DFT results

formula	space group	system	method	remark	result	lab value
Li$_{2}$VSe$_{2}$	P-4m2	-	DFT-PBEsol	-	magnetic moment 0.60 μ_B/atom	-
ordered MnPS$_{1.5}$Se$_{1.5}$	R3	-	r2SCAN+rVV10	-	largest local magnetic moment (spin contribution) 4.376 Bohr magnetons	MnPS1.5Se1.5 (alloy, layered rhombohedral, MnPSe3 type, R-3): ordered moment 4.37 μB (for Mn, 15 K, neutron magnetic PDF)
NbZr$_{3}$Se$_{8}$	Pmm2	-	GFN1-xTB (tight binding)	doubtful: it relaxed to a cell whose proportions differ from the given one's by over 8%	N(E) within ~0.4 eV of E$_{F}$ 0.966 states/eV per atom	-
antifluorite Mg$_{2}$Pb	-	+1.5% isotropic strain within the (001) plane	DFT-PBE	-	ρ$_{calc}$ 5.050 g/cc; average nearest-neighbour interatomic distance 3.012 angstrom; shortest center-to-vertex distance in the Pb coordination polyhedron 3.012 angstrom; longest Pb–neighbour distance in the first coordination sphere 3.012 angstrom; perpendicular strain ε$_{⊥}$ along the (001) normal -1.211 %	unstrained Mg2Pb (antifluorite, Fm-3m): density 5.1 g/cm³
ordered Si$_{0.1}$Ge$_{0.9}$	Imm2	-	DFT-PBE	-	Debye temperature derived from elastic moduli 358.0 K	-
ordered Ba$_{0.5}$Ca$_{0.5}$Sb$_{2}$	Pm	under biaxial strain of +1.6% in the (001) plane, other dimensions fixed	DFT-PBE	doubtful	N(E) within ~0.2 eV of E$_{F}$ 0.223 states/eV per atom	-
Zn2SSe	P3m1	+3% uniaxial strain along [11-20]	Stillinger-Weber (force field)	-	volume per atom 21.7 Å³/atom	-
NaTl	I4$_{1}$/amd	-	rSCAN	-	N(E) within ~0.4 eV of E$_{F}$ 0.336 states/eV per atom	-
PbFCl-type ZrOS	-	-	DFT-r2SCAN	without LO-TO splitting	highest optical phonon frequency at Γ 570 cm^-1	-
NbAs	I4$_{1}$md	uniaxial [100] strain of +1.5%	DFT-PBEsol	-	strain energy per atom 2.337 meV atom⁻¹; σ (uniaxial, tension positive) 2.860 GPa	-
LaTaO$_{4}$	P2/c	uniaxial [001] strain of -1%	DFT-PBEsol	-	volume per atom 13.5 Å³/atom	unstrained LaTaO4 (Cmc21): volume 13.61 Å³/atom (diffraction)
Na$_{3}$CuO$_{2}$	Ibam	under biaxial strain of -2.4% in the (001) plane, other dimensions fixed	DFT-PBEsol	-	average nearest-neighbour interatomic distance 2.078 angstrom; shortest center-to-vertex distance in the Cu coordination polyhedron 1.855 angstrom; longest Cu–neighbour distance in the first coordination sphere 1.855 angstrom	-
ordered In$_{0.5}$Al$_{0.5}$YN$_{2}$	P3m1	-	PW91	-	volume per atom 16.0 Å³/atom	-
Ga2PAs	P-4m2	+0.5% biaxial strain in the (100) plane	PW91	-	volume per atom 22.8 Å³/atom	-
Bi$_{2}$S$_{3}$	-	2D form, at the lattice parameters of Bi$_{2}$Se$_{3}$	LDA (VWN)	-	theoretical minimum vertical band gap 1.245 eV	-
ordered Rb$_{2}$K$_{0.5}$Na$_{0.5}$AuO	P4/mmm	-3% isotropic strain within the (001) plane	CHGNet 0.3.0 (machine-learned potential)	-	volume per atom 30.5 Å³/atom	-
Ta3NiSi4	Pm	-	PET-OMat-S (machine-learned potential)	-	Voigt–Reuss–Hill shear modulus 65.10 GPa; VRH Young's modulus 173.9 GPa; Poisson's ratio (Voigt–Reuss–Hill average) 0.335; longitudinal sound speed in the polycrystalline material 5.109 km/s; speed of sound (shear waves, polycrystal) 2.543 km/s; Debye temperature derived from elastic moduli 346.6 K	-
Mn$_{2}$ZrSnO$_{6}$	R3	-	rigid-ion Morse (force field)	-	volume per atom 12.1 Å³/atom	-
ordered ZnSn$_{0.5}$Si$_{0.5}$O$_{3}$	R3	+2.4% isotropic strain within the (0001) plane	GW (G0W0 from PBE)	-	theoretical energy band gap 3.75 eV	-
Sc2InAl3Cd3O12	Cm	-	DFT-PBEsol	doubtful	direction-averaged hole mass m$_{h}$ (harmonic mean) 3.417 mₑ	-
LaGeAs	I-4m2	-	DFT-PBE	-	formation energy per atom -0.79 eV/atom	-
MgAgP	Pnma	+3% biaxial strain in the (001) plane	DFT-PBE	-	strain energy per atom 8.243 meV atom⁻¹; mean in-plane stress σ$_{∥}$ (positive = tensile) 2.350 GPa	-
HfTiCoSi$_{2}$	I-4m2	-	DFT-PBE	-	magnetic moment 0.25 μ_B/atom	-
AlCl₃	No. 12	(001) biaxial strain, ε = +1.2%	DFT (LDA)	-	theoretical minimum vertical band gap 4.978 eV	-
Pb$_{3}$SnO	Pm-3m	-	DFT-r2SCAN	-	volume per atom 25.7 Å³/atom	-
BeGd2Ge3	Fmmm	-	PBE+U	-	largest local magnetic moment (spin contribution) 6.920 Bohr magnetons	-
Ti$_{2}$ZrC$_{3}$	I4/mmm	-	DFT-PBEsol	-	volume per atom 11.0 Å³/atom	-
BaSrZr2O6	Fm-3m	+1.6% biaxial strain in the (111) plane, other dimensions held	PET-MAD-S 1.6 (machine-learned potential)	-	strain energy per atom 8.148 meV atom⁻¹; mean in-plane stress σ$_{∥}$ (positive = tensile) 5.423 GPa	-
ordered CuGa$_{0.5}$Al$_{0.5}$O$_{2}$	P2/m	-	DFT-r2SCAN	doubtful	direction-averaged hole mass m$_{h}$ (harmonic mean) 1.138 mₑ	-
chalcopyrite ZnGeP$_{2}$	-	-	DFT-PBE	-	cell parameter a 5.496 angstrom; unit-cell edge length c 10.83 angstrom; ρ$_{calc}$ 4.059 g/cc; average nearest-neighbour interatomic distance 2.363 angstrom	a = 5.465 Å, density 4.17 g/cm³ (chalcopyrite)
Ni$_{3}$Cu$_{3}$Sn$_{2}$	Pm	-1.5% isotropic strain within the (001) plane	DFT-PBE	-	cell parameter a 4.608 angstrom; b 4.252 angstrom; unit-cell edge length c 5.516 angstrom; ρ$_{calc}$ 9.284 g/cc; average nearest-neighbour interatomic distance 2.591 angstrom; shortest center-to-vertex distance in the Sn coordination polyhedron 2.637 angstrom	-
InCrO$_{3}$	Pna2$_{1}$	+1.6% isotropic strain within the (100) plane	DFT-PBE	-	volume per atom 11.1 Å³/atom	-